Calculated properties

Compound & Space group & System & Functional & Remark & Result & lab value \\
\hline
PbS & Amm2 & - & EV93 & - & absorption edge at α = 10 μm⁻¹ 1.991 eV; R at 589 nm 38.35 %; RI at 589 nm 4.153; imaginary refractive index (589 nm) 0.626; RI at 193 nm 1.129; imaginary refractive index (193 nm) 1.958 & PbS (Fm-3m): refractive index 3.88 (at 413.3 nm) \\
Bi$_{2}$S$_{3}$ & P2$_{1}$/m & lattice fixed to that of Bi$_{2}$Se$_{3}$ & r2SCAN+D4 & - & calculated lowest direct band-gap energy E$_{dir}$ 1.583 eV & Bi2S3 (Pnma): smallest direct gap 1.7 eV (electrodeposited film) \\
Hf2GeSiO8 & P2/m & - & optB88-vdW & - & hole eff. mass (directional harmonic avg.) 1.737 m₀ & - \\
C$_{11}$H$_{7}$N & P2$_{1}$ & at 1.5 GPa & r2SCAN+D3(BJ)-ATM & - & V/N 9.0 Å^3/atom & C11H7N (P21) at ambient pressure: volume 10.20 Å³/atom (100 K, diffraction) \\
Br$_{2}$OS & P2$_{1}$/m & - & MACE-MPA-0+D3(BJ) (machine-learned potential) & - & compression modulus 11 GPa & - \\
BaFeO$_{8}$S$_{2}$ & P$\bar{3}$m1 & uniaxial strain ∥ [0001]: -0.75% & PBEsol+DMFT & - & calculated band gap E$_{g}$ 4.08 eV & - \\
AlPuRh & P$\bar{6}$2m & - & optB88-vdW & not the ground state & DOS near E$_{F}$ (about ±0.2 eV) 2.537 states/eV per atom; degree of spin polarisation around E$_{F}$ 69.09 %; largest atomic spin magnetic moment 4.981 μB & - \\
Ni$_{8}$ScTi$_{2}$Zn$_{4}$Zr & I4/mmm & - & GGA-PBEsol & - & DOS near E$_{F}$ (about ±0.4 eV) 0.754 states/eV per atom & - \\
Au$_{3}$Ni$_{5}$ & Cmmm & - & r2SCAN meta-GGA & - & ΔH$_{f}$ 0.14 eV per atom & - \\
C$_{16}$H$_{20}$S$_{2}$ & P$\bar{1}$ & at 4 GPa & SCC-DFTB+LJ (tight binding) & - & calculated lowest direct band-gap energy E$_{dir}$ 2.423 eV & - \\
Cl$_{2}$F$_{6}$Fe & R$\bar{3}$ & at 1.5 GPa & SCAN+rVV10 & - & DOS near E$_{F}$ (about ±0.2 eV) 0.585 states/eV per atom; degree of spin polarisation around E$_{F}$ 99.99 %; largest atomic spin magnetic moment 2.354 μB & - \\
CaPb$_{4}$Te$_{5}$ & I4/m & - & TM & - & ΔH$_{f}$ -0.65 eV per atom & - \\